Within r2SCAN, YZrO2N in C2/m is found to have a cell volume per atom of 12.9 A^3/atom. Within r2SCAN, LiMn2N3 in Cmc21 is found to have a shear modulus μ of 40 GPa and an E of 106 GPa. W3Sn2 in P-3m1 was studied in r2SCAN, where its density ρ equals 11.44 g/cm3, its signed distance to the hull of all other phases (positive above) equals 48 meV per atom, its cohesive energy of the solid equals 6.04 eV/atom and its N(E_F) equals 0.28 per eV per atom. BaYO(BO3) in C2 was studied in r2SCAN, where its cell volume per atom equals 14.6 A^3/atom. Al8 Fe3 Ni1 Pd4 in Pm-3m, no. 221 (double counting: fixed, bands: pbesol, kelvin: 600) was studied in PBEsol+DMFT at 600 K with a fixed double counting, paramagnetic, where its DMFT gap in the paramagnetic phase equals 0.0 eV, its mass enhancement m*/m from DFT+DMFT equals 2.10, its Sommerfeld parameter γ per f.u. in dynamical mean-field theory (DMFT) equals 46.8 mJ/(mol K²), its largest screened local moment along one axis from paramagnetic DMFT equals 0.80 Bohr magnetons and its maximum instantaneous local moment along a single axis (DMFT) equals 1.76 Bohr magnetons. As measured, CuMnO2 (C2/m) has a volume of 11.38 Å³/atom (diffraction). crednerite (CuMnO2) was studied in r2SCAN+U+rVV10, where its cell volume per atom equals 11.4 A^3/atom. CuAuGe in Pmm2 was studied in r2SCAN, where its enthalpy of formation equals 0.07 eV/atom. Within r2SCAN+DMFT at 600 K with a fixed double counting, paramagnetic, As4 Co1 Pd3 Sr4 in P63/mmc, no. 194 (double counting: fixed, bands: r2scan, kelvin: 600) is found to have a DMFT gap in the paramagnetic phase of 0.0 eV. Within PET-MAD, harmonic, on a structure that the potential relaxed and DFT didn't, Cu4 Ge1 O4 in P42/n, no. 86 is found to have a MLIP-predicted lowest ω_opt(Γ) (< 0 if imaginary) of 65 cm-1, a highest Γ-point phonon frequency without LO-TO splitting (machine-learning potential) of 727 cm-1, a minimum phonon frequency over cell-doubling q-points with a machine-learned interatomic potential (negative values denote imaginary frequencies) of 41 cm-1, a MLIP minimum phonon frequency ω_min (negative if imaginary, otherwise 0) of 0 cm-1, an upper limit of the phonon spectrum predicted by an ML potential of 727 cm-1 and an average phonon frequency from a machine-learning interatomic potential of 302 cm-1. Within r2SCAN, La2 Ni1 O6 Tc1 in P21/c, no. 14 is found to have a cell volume per atom of 12.4 A^3/atom. Ba1 Fe1 O5 Ta1 in R-3m, no. 166 was studied in r2SCAN+U, where its maximum on-site magnetic moment equals 4.06 Bohr magnetons, its magnetisation μ_0M equals 0.00 T and its lowest energy among non-FM spin configurations, referenced to FM equals -31.8 meV per magnetic atom. Within r2SCAN, Cu2 Mn3 Se4 in Pna21, no. 33 is found to have a cell volume per atom of 20.3 A^3/atom. Li2 Sb2 Te2 Ti3 in P-3m1, no. 164 (double counting: fixed, bands: r2scan, kelvin: 600) was studied in r2SCAN+DMFT at 600 K with a fixed double counting, where its magnetic-ion character at the poorer band edge in DMFT, set to 0 if gapless or if a wide band determines the gap equals 0.00 %. As measured, In2S3 (I41/amd) has a density of 4.63 g/cm³ and a cohesive energy of 3.45 eV per atom (heats of formation). Within r2SCAN+rVV10, In2S3 (indium sulfide) in P-31m, no. 162 is found to have a density ρ of 4.33 g/cm3 and a cohesive energy of the solid of 3.62 eV/atom. Within HSE06, K6OSe2 in Cmce is found to have a calculated bandgap energy of 2.26 eV. Ruddlesden-Popper SrLa2Al2O7 in I4/mmm, no. 139 was studied in HSE06, where its magnetic moment per atom equals 0.00 Bohr magnetons per atom.